Formula & Symmetry & System & Theory & Calculated band gap Eg [eV] & experimental value \\
\hline
cubic tin(IV) oxide & Fd-3m, No. 227 & - & HSE06@PBE & 3.50 & SnO2 (P42/mnm): band gap 3.5 eV (n-type electrode) \\
tetrataenite (NiFe) & - & P = 3 GPa & DFT-PBE & 0.00 & - \\
Sr2CaMoO6 & Fm-3m & - & SCAN & 2.44 & Sr2CaMoO6 (P21/c): optical gap 2.7 eV (at room temperature, from the onset of optical absorption) \\
orthorhombic CoFe & Cmmm, No. 65 & uniaxially strained by +1.5% along [001] & DFT (LDA) & 0.00 & unstrained CoFe (phase not stated): band gap 0 eV (metallic, no gap) \\
cubic ordered Hf0.25Zr0.75Se2 & P-43m, No. 215 & - & HSE06@PBE & 1.53 & - \\
orthorhombic gallium orthotantalate & Cmc2_1, No. 36 & +2% isotropic strain within the (010) plane & HSE06@PBE & 3.98 & unstrained GaTaO4 (P2/c): band gap 4.61 eV (powder, diffuse reflectance) \\
ScInGa2O6 & P-3m1 & - & DFT-PBEsol & 2.10 & - \\
cubic In2AuBi & F-43m, No. 216 & - & DFT-PBEsol & 0.00 & - \\
orthorhombic elemental iodine & Fmmm, No. 69 & - & r2SCAN+D3(BJ) & 0.00 & I (phase not stated): band gap 1.3 eV (approximate) \\
rhombohedral LaY3O6 & R3, No. 146 & - & DFT-PBEsol & 4.16 & - \\
bismuth(III) chloride & - & sheet & HSE06@PBE & 4.33 & - \\
chalcopyrite CdSnSb2 & - & - & PBE+D3(BJ) & 0.00 & - \\